## Cd$_2$Zn$_3$S$_4$Se (space group R3m), external pressure of 0.5 GPa
r2SCAN+rVV10 results
average electron effective mass: 0.16 m_0

## TaNb$_3$Co$_8$ intermetallic (space group P3m1), non-spin-polarized
LDA results
remark: doubtful: it includes the strain energy of another functional's geometry
relative energy (reference: run with ferromagnetic initial moments): -0.73 meV per Co atom

## barium cadmium bismuth fluoride (BaCdBiF) (space group P4/nmm)
PET-MAD-S 1.6 (machine-learned potential) results
atomic volume: 27.0 Å3/atom

## zirconium titanium oxide (ZrTi$_3$O$_8$) (space group P$\bar{4}$m2)
PBEsol results
a: 3.829 Å
c: 9.862 Å
volumetric mass density: 4.166 g/cc
mean nearest-neighbor separation: 1.963 Å
minimum first-shell coordination distance d$_{min}$ of Zr: 2.010 Å
largest Zr–ligand distance in the first coordination shell: 2.193 Å

## lutetium scandium zirconium oxide (LuScZr$_2$O$_7$) (space group Imma)
MACE-MPA-0 (machine-learned potential) results
bulk modulus: 164 GPa

## cesium tantalum oxide (Cs$_3$TaO$_8$) (space group I$\bar{4}$2m), biaxially strained by +1.5% in the (110) plane
HSE06@PBE results
theoretical lowest direct bandgap: 5.504 eV

## magnesium titanium sulfide (MgTiS$_3$) (space group Cm)
HSE06 results
theoretical band gap E$_g$: 0.81 eV

## FeNiGe$_2$O$_6$ (space group R$\bar{3}$)
PBE results
remark: not the ground state
atomic volume: 11.3 Å3/atom

## NaGaO2 (space group R-3m)
PBEsol results
atomic volume: 10.3 Å3/atom
experiment: NaGaO2 (Pna21): volume = 13.12 Å³/atom (diffraction)

## SnSe$_2$O$_6$ (space group Pa$\bar{3}$), ε_[001] = -0.75%, uniaxial
HSE06@PBE results
theoretical lowest direct bandgap: 4.733 eV

## cobalt nickel silicide (CoNiSi$_4$) (space group P4/mmm), ε_[001] = +1%, uniaxial
PBE results
atomic volume: 13.0 Å3/atom

## barium titanate (BaTiO$_3$) (space group P6$_3$/mmc)
rigid-ion Morse (force field) results
atomic volume: 15.5 Å3/atom
experiment: BaTiO3 (R3m): volume = 12.84 Å³/atom (diffraction)

## Ag$_2$CdSn intermetallic (space group P3m1), biaxially strained by -1.5% in the (10$\bar{1}$0) plane
PBE results
c: 9.628 Å
volumetric mass density: 8.658 g/cc
mean nearest-neighbor separation: 2.932 Å
minimum first-shell coordination distance d$_{min}$ of Sn: 3.053 Å
largest Sn–ligand distance in the first coordination shell: 3.296 Å
out-of-plane strain ε$_⊥$ for the (10$\bar{1}$0) orientation: 2.420 %

## rhombohedral BiAlO$_3$, biaxially strained by -2% in the (0001) plane
PBEsol results
remark: doubtful
strain energy: 11.91 meV atom⁻¹

## CdHgAsCl (space group R3m)
PBEsol results
remark: doubtful: it includes the strain energy of another functional's geometry
heat of formation: -0.23 eV/atom

## vanadium platinum telluride (VPtTe$_4$) (space group P2/m)
r2SCAN+rVV10 results
theoretical band gap E$_g$: 0.00 eV

## palladium chromium oxide (PdCrO$_2$) (space group C2/m), ε_[010] = +3%, uniaxial
LDA results
maximum spin magnetic moment on a single atom: 2.489 Bohr magnetons
experiment: unstrained PdCrO2 (delafossite, R-3m): ordered moment = 2.2 μB (single crystal, for Cr, 2 K, single-crystal neutron diffraction)

## GeZrO4 (space group R-3m)
HSE06@PBE results
theoretical band gap E$_g$: 2.93 eV

## HgZnSeTe (space group P3m1)
mBJ results
average electron effective mass: 0.09 m_0

## gallium aluminum nitride (GaAlN$_2$) (space group Pm)
r2SCAN results
remark: doubtful: it includes the strain energy of another functional's geometry
heat of formation: -1.16 eV/atom

## lead calcium ruthenium oxide (PbCaRu$_2$O$_6$) (space group I$\bar{4}$2m)
PBE results
total magnetic moment per atom: 0.34 Bohr magnetons per atom

## indium germanate (In$_2$Ge$_2$O$_7$) (space group Fd$\bar{3}$m), ε_[111] = +1.2%, uniaxial
PBE results
atomic volume: 10.9 Å3/atom
experiment: unstrained In2Ge2O7 (C2/m): volume = 12.54 Å³/atom (diffraction)

## sodium magnesium fluoride (NaMgF$_3$) (space group Pnma), biaxially strained by +0.75% in the (001) plane
PBEsol results
strain energy: 0.565 meV atom⁻¹
mean in-plane stress (negative in compression): 1.055 GPa

## tungsten titanium oxide (WTiO$_4$) (space group Cmmm), ε_[001] = +1.2%, uniaxial
PET-OMat-S (machine-learned potential) results
remark: doubtful: it relaxed to a cell whose proportions differ from the given one's by over 8%
atomic volume: 11.6 Å3/atom